{"compound": "CaLa2Te3", "space_group": "P-3m1", "system": "+1.8% shear strain between [0001] and [1-100]", "method": "PBEsol", "remark": "without LO-TO splitting", "top zone-centre optical mode [cm⁻¹]": 181}
{"compound": "Ca3Ag2Ga", "space_group": "P4/mmm, no. 123", "method": "HSE06", "remark": "without LO-TO splitting", "top zone-centre optical mode [cm⁻¹]": 164}
{"compound": "NbMo2", "space_group": "Fmmm, no. 69", "method": "vdW-DF2", "remark": "without LO-TO splitting", "top zone-centre optical mode [cm⁻¹]": 216}
{"compound": "CoPtH6", "space_group": "R-3", "method": "PBEsol", "remark": "without LO-TO splitting", "top zone-centre optical mode [cm⁻¹]": 1922}
{"compound": "KLaSe2", "space_group": "R-3m, no. 166", "method": "r2SCAN", "remark": "without LO-TO splitting", "top zone-centre optical mode [cm⁻¹]": 170}
{"compound": "CoPdCu2In", "space_group": "P3m1", "method": "r2SCAN", "remark": "not the ground state; without LO-TO splitting", "top zone-centre optical mode [cm⁻¹]": 258}
{"compound": "Au2AgZn", "space_group": "Fm-3m, no. 225", "system": "under 16 GPa pressure", "method": "CHGNet 0.3.0 (machine-learned potential)", "remark": "without LO-TO splitting", "top zone-centre optical mode [cm⁻¹]": 152}
{"compound": "MgYPd2", "space_group": "P4/mmm", "method": "HSE06", "remark": "without LO-TO splitting", "top zone-centre optical mode [cm⁻¹]": 272}
{"compound": "carbon dioxide-I", "system": "under 6 GPa pressure", "experimental value": "CO2 (alpha-CO2 (cubic), Pa-3): highest zone-centre phonon = 2344 cm⁻¹ (film, 65 K, infrared transmission spectroscopy)", "method": "HSE06+D3", "remark": "without LO-TO splitting", "top zone-centre optical mode [cm⁻¹]": 2487}
{"compound": "Ta2Li", "space_group": "P21/m", "system": "on the lattice of Ta2Cu", "method": "PBEsol", "remark": "without LO-TO splitting", "top zone-centre optical mode [cm⁻¹]": 499}
{"compound": "Ti2CrN", "space_group": "R-3m, no. 166", "method": "PBEsol", "remark": "without LO-TO splitting", "top zone-centre optical mode [cm⁻¹]": 591}
{"compound": "Cu3AsTe2Se2", "space_group": "C2, no. 5", "method": "PBEsol", "remark": "without LO-TO splitting", "top zone-centre optical mode [cm⁻¹]": 221}